First-principles data

## Zr₂SbS (space group R3m, rhombohedral)
GGA-PBEsol results
softest optical mode frequency at q = 0 (negative if unstable): 144.6 cm⁻¹
phonon-induced electrical resistivity parallel to the basal plane at 300 K: 30.04 micro-ohm cm
phonon-limited resistivity along the c axis at 300 K: 30.50 micro-ohm cm
e-ph coupling constant: 0.583
electron mean free path λ (300 K): 4.566 nm

## Ga₄As₃Sb (space group R3m, rhombohedral)
AM05 results
remark: doubtful: it includes the strain energy of another functional's geometry
formation energy per atom: -0.3 eV per atom

## InAlPAs (space group R3m, rhombohedral)
DSH results
theoretical Eg^dir: 2.122 eV

## CuNbO₃ (space group C2/m, monoclinic), ε_biax = +1.6% in the (001) plane
HSE results
theoretical band gap: 2.1 eV
experiment: unstrained CuNbO3 (C2/m): band gap = 2.0 eV (approximate value)

## HfPtNiZn (space group F4̄3m, cubic), ε_biax = +1% in the (111) plane
HSE12+SOC results
theoretical band gap: 0.0 eV

## Ta₃Mn₂Fe (space group P4/mmm, tetragonal), at the lattice parameters of V₃Mn₂Fe
GGA-PBEsol results
softest optical mode frequency at q = 0 (negative if unstable): 104.7 cm⁻¹

## h-TiAl₂
PET-MAD-S 1.6 (machine-learned potential) results
atomic volume: 16 Å³ per atom
experiment: volume = 16.09 Å³/atom (diffraction)

## ScGaAl2N4 (space group Cmmm), +1.2% uniaxial strain along [100]
GGA-PBEsol results
E_strain: 1.535 meV atom⁻¹
σ (uniaxial, tension positive): 4.411 GPa

## ZrNb₂MoS₈ (space group P3m1, trigonal)
r²SCAN results
remark: doubtful: it includes the strain energy of another functional's geometry
formation energy per atom: -1.2 eV per atom

## BaMgN₁₂ (space group F222, orthorhombic)
HISS results
remark: doubtful: the cell and its end members may not have kept one structure
E_mix (ref. BaN₆ and MgN₆, both Fddd): 58.29 meV atom⁻¹

## KNaZnTe₂ (space group I4̄m2, tetragonal)
WC results
hole effective mass mh* harmonically averaged over directions: 0.524 m_0
VRH shear modulus G: 6.46 GPa
aggregate Young's modulus Y (VRH): 17.42 GPa
elastic stiffness c11: 39.91 GPa
elastic stiffness c12: 9.85 GPa

## HfTiSb (space group P4/nmm, tetragonal)
r²SCAN results
atomic volume: 20 Å³ per atom